MoSbOF9 (P21/c): theory against experiment

### Volume
| source | value | notes |
|---|---|---|
| r2SCAN+rVV10 | 14.13 Å³/atom | calculated |
| lab | 15.52 Å³/atom | diffraction |